First-principles data

At the hybrid DFT (HSE06) level, BaMgSi [Pnma, #62] shows a calculated band gap of 0.41 eV.
According to r2SCAN+rVV10 with independent particles and G0W0's gap, at 589 nm, niobium oxydichloride (NbOCl2) [C2, #5] (gap: G0W0, wavelength: 589, thickness: 500) has a refractive index at 589 nm (for photon energies below the direct gap) of 2.34 and a birefringence at 589 nm (if below the direct band gap) of 0.602.
According to r2SCANh, SrMg2Cl6 [P-31m] has a heat of formation of -2.40 eV per atom.
At the DFT (r2SCAN) level, AgS2 [Cc] shows a calculated band gap of 1.82 eV.
At the r2SCAN, from the elastic constants level, NaTaN2 [R-3m] shows a v_L (polycrystal) of 5.98 km/s, a transverse elastic wave velocity v_t of the polycrystalline material of 3.63 km/s and a Debye temperature θ_D calculated from elastic constants of 500 K.
At the DFT (r2SCAN) level, VMo11 [Immm] (wavelength: 633, thickness: 10) shows a smallest principal plasma frequency ħω_p of 7.70 eV, a 633 nm reflectivity of 61 %, a −ε′/ε″ (633 nm) of 0.02, a color coordinate L* of 81, a color coordinate a* of 0.00 and a colour coordinate b* of 0.00.
At the DFT (PBEsol) level, TiTc [Pm-3m, #221] shows a magnetic moment of 0.00 Bohr magnetons per atom.
At the r2SCAN, of the electrons alone, at long wavelengths level, barium orthotitanate (Ba2TiO4) [Fmm2, #42] shows an optical refractive index of 2.152 and a n_max − n_min of 0.036. When Ba2TiO4 (P21/c) is measured, the refractive index is 1.954 (at 589 nm, greatest principal value).
According to r2SCAN+rVV10, LaAsO [P21/m, #11] has a heat of formation of -2.55 eV per atom.
At the r2SCAN+rVV10 level, AcScO3 [R3m, #160] shows a heat of formation of -3.64 eV per atom.
At the HSE06+D3 level, In3AsSe3 [R3m] shows a cell volume per atom of 27.1 Å³/atom.
According to r2SCAN+rVV10, MgHgPO4 [P1, #1] has a calculated band gap of 3.37 eV.
At the r2SCAN+rVV10 level, NaTlO [I4/m, #87] shows a heat of formation of -1.03 eV per atom.
At the r2SCAN+rVV10 level, antiperovskite Li3HSe shows a cell volume per atom of 12.1 Å³/atom.
According to PBEsol with the coupling to phonons, La3GaBr3 [Pm-3m, #221] has an electronic specific heat coefficient γ of 4.41 mJ/(mol K²).
At the DFT (r2SCAN) level, K2NbVO6 [Pm, #6] shows a density of 4.23 g/cm3 and an atomization energy per atom of 5.59 eV per atom.
According to r2SCAN+rVV10, praseodymium(III) bromide (PrBr3) [P63/m, #176] (remark: 4f moments left out) has a magnetic moment of 0.00 Bohr magnetons per atom.
According to DFT (r2SCAN), CaNiPdP2 [I-4m2, #119] has a density of 5.75 g/cm3, a decomposition energy ΔE_d (compound minus competing phases) of 49 meV atom⁻¹, an atomization energy per atom of 4.40 eV per atom and a density of states at the Fermi energy of 0.41 per eV per atom.
According to r2SCAN+rVV10, chalcopyrite TlCuSe2 has a cell volume per atom of 25.2 Å³/atom. In the lab, it shows a volume of 24.81 Å³/atom (diffraction).
According to DFT (r2SCAN), ScOBr [Pmmn] has a lightest principal electron mass of 0.81 mₑ, a conduction-band density of states effective mass of 3.35 mₑ, a CB to CB+1 separation ΔE at the CBM k-point of 0.40 eV, a smallest splitting between the lowest and next conduction bands near the conduction band minimum of 0.33 eV, a hole effective mass in the lightest direction of 0.72 mₑ and a DOS effective mass m_d* for holes of 5.28 mₑ.
At the DFT (PBEsol) level, Sr2RhH6 [Fm-3m, #225] shows a resistivity of a square wire of width 8 nm at 300 K of 42.8 μΩ-cm.
At the a Pourbaix diagram (r2SCAN, with tabulated energies of ions and oxides) level, LiMgGa [Pnma] (pH: 7) shows a Pourbaix decomposition energy at pH 7 and 1.23 V of 5.12 eV per atom, a fraction of non-O, non-H atoms dissolved or released as gas at pH 7 and 1.23 V of 67 % and a volume ratio of oxygen-containing solid products to the parent phase at pH 7 and 1.23 V of 0.5.
At the hybrid DFT (HSE06) level, Na6Nb3SbO4(PO4)6 [P1, #1] shows a calculated smallest valence-to-conduction band separation at the same k-point of 3.92 eV and a bandgap calculated with spin–orbit coupling (SOC) of 3.92 eV.
According to DFT (r2SCAN), TlRhS2 [R-3m, #166] has a cell volume per atom of 20.3 Å³/atom.
At the r2SCAN+rVV10 level, Bi2MgI2 [P-3m1, #164] shows a magnetic moment of 0.00 Bohr magnetons per atom.
According to r2SCAN, of the electrons alone, at long wavelengths, vanadium dioxyfluoride (VO2F) [Cc, #9] has a n_max − n_min of 0.503 and an optical refractive index of 2.090.
According to rev-vdW-DF2, TlOCN [Ima2, #46] has a density of 5.77 g/cm3 and a decomposition energy ΔE_d (compound minus competing phases) of 96 meV atom⁻¹.
At the DFT (PBEsol) level, antiperovskite Ca3GeN shows a heat of formation of -0.80 eV per atom.
At the DFT (r2SCAN) level, Gd3MgH8 [Pm-3m, #221] shows a density of 6.08 g/cm3, a decomposition energy ΔE_d (compound minus competing phases) of 41 meV atom⁻¹, an atomization energy per atom of 3.30 eV per atom and a density of states at the Fermi energy of 0.15 per eV per atom.
At the DFT (r2SCAN) level, Sr2Cl [P-3m1] shows a density of 3.07 g/cm3, an atomization energy per atom of 2.97 eV per atom and a density of states at the Fermi energy of 0.176 per eV per atom.
According to r2SCAN with spin-orbit coupling, copper mercury iodide (Cu2HgI4) [I-4, #82] has an E_g (r2SCAN+SOC) of 0.74 eV. In experiments on Cu2HgI4 (I-42m), the band gap is 1.96 eV (film, optical measurement).
According to r2SCAN+rVV10, RbICl [I4/mmm, #139] (remark: without LO-TO splitting) has a highest optical phonon frequency at Γ of 200 cm⁻¹.